DFT results

Q: What does PBE give for a film with its surfaces parallel to the (111) planes of MnNi₃ (about 8 Å thick, with Pd for the outermost Ni)?
A: The density of states within about 0.2 eV of the Fermi level is 1.064 states/eV per atom, the spin polarisation near the Fermi level is -15.23 % and the largest spin moment on one atom is 3.497 μB.

Q: What does PBEsol give for a Ta₂V₃CN₄(110) slab in No. 139 (6.3 Å film)?
A: The surface energy is 1.4 J/m².

Task: estimate the LDA result for Cl_S (site 5 of 5) in Mo₄S₅Se₃ in No. 6 (20% Cl).
Answer: theoretical widest gap near the Fermi level 0.252 eV and theoretical gap between filled and empty levels 0.000 eV

Q: What does PBE give for Cd2Hg5Te7 in R3m?
A: The formation energy is -0.3 eV per atom.

Q: What does LDA (VWN) give for InGaSe₂ in No. 186 (under -1.5% of biaxial strain in the (0001) plane)?
A: The theoretical widest gap near the Fermi level is 0.503 eV and the theoretical gap between filled and empty levels is 0.503 eV.

Q: What does LDA give for Bi_Sn (site 2 of 3) in Sn₃Si₇ in No. 160 (1 in 12) (remark: doubtful: it includes the strain energy of another functional's geometry)?
A: The substitution energy is 1.0 eV.

Task: estimate the PBE result for a Pb₂SSe(101̄0) slab in No. 166 (3.7 Å film).
Answer: ionization potential 4.3 eV

Task: estimate the PBE+D3(BJ) result for neutral Hᵢ in Sb₂Se₂Te in No. 166 (under +1% of biaxial strain in the (0001) plane (on the ordered crystal's own axes), 35-atom cell).
Answer: largest shift of a host atom 0.256 Å

Q: What does rev-vdW-DF2 give for CrTaSe4 in Pmn21?
A: The formation energy is -0.6 eV per atom.

Q: What does LDA give for As_Se (3-fold site) in orthorhombic antimony selenide in No. 62 (1 in 24) (remark: doubtful: it includes the strain energy of another functional's geometry)?
A: The substitution energy is 1.1 eV.

Q: What does PBE+D3(BJ) give for Fe_Ga (site 1 of 4) in delta-gallium selenide in No. 186 (12.5% Fe) (remark: doubtful: the moment doesn't fit the electron count, so bands are partly filled on this k-mesh)?
A: The net spin moment of the cell is 2.187 μB and the largest spin moment on one atom is 1.982 μB.

Task: estimate the LDA result for Pt₃SSe₃Te₂ in No. 156.
Answer: density of states within about 0.4 eV of the Fermi level 0.324 states/eV per atom

Task: estimate the PBEsol result for neutral Sb_In in Ag₅InSnSb in No. 25 (32-atom cell).
Answer: mean outward shift of the defect site's first shell of neighbours 0.039 Å and largest shift of a host atom 0.098 Å

Task: estimate the PBE result for Ta_Hf in HfTiTe₄ in No. 164 (1 in 4) (remark: doubtful: it includes the strain energy of another functional's geometry).
Answer: substitution energy 1.8 eV

Task: estimate the PBE+D3 result for a 2D sheet of Ga₂TeSe in No. 164 (2 layers).
Answer: ionization potential 5.3 eV

Task: estimate the PBE+U result for a sheet of CdCl2-type CoCl2 in R-3m (2 layers).
Answer: ionization potential 7.4 eV

Task: estimate the HSE06+D3(BJ) result for Al₂GaP₃ in No. 36 (remark: doubtful: it includes the strain energy of another functional's geometry).
Answer: energy of mixing from GaP and AlP in the P63mc structure 2.556 meV/atom

Q: What does LDA give for Cl substituting for S (site 1 of 3) in Zr2S3Te in P3m1 (under +3% of biaxial strain in the (0001) plane (on the ordered crystal's own axes), 1 in 12) (remark: doubtful: the average over energy may be far from the value at the Fermi level itself, and can even change the other way)?
A: The density of states within about 0.4 eV of the Fermi level is 0.515 states/eV per atom.

Task: estimate the PBEsol result for a neutral O vacancy (3-fold site) in SnSiO4 in Cmmm (under +0.8% of biaxial strain in the (001) plane ({001} on the underlying tetragonal axes), 24-atom cell, from the pure elements).
Answer: formation energy 3.8 eV

Task: estimate the PBEsol result for rhombohedral scandium fluoride in No. 167.
Answer: volume 16 Å³ per atom
When ScF3 (Pm-3m) is measured, the volume is 16.15 Å³/atom (300 K, diffraction).

Task: estimate the PET-OMat-S (machine-learned potential) result for AlIn₃AsSb₃ in No. 160.
Answer: formation energy -0.1 eV per atom

Task: estimate the r2SCAN result for Cl_Se (next to 3 W) in WTaSe₂Te₂ in No. 156 (1 in 8).
Answer: density of states within about 0.4 eV of the Fermi level 0.464 states/eV per atom

Q: What does PBEsol give for a L10 PtFe(110) slab in No. 123 (9.5 Å film)?
A: The work function is 5.0 eV.

Q: What does GFN1-xTB (tight binding) give for P_Si (next to 2 Ge and 2 Si) in GeSi₃ in No. 63 (8.33% P)?
A: The theoretical gap between filled and empty levels is 0.000 eV.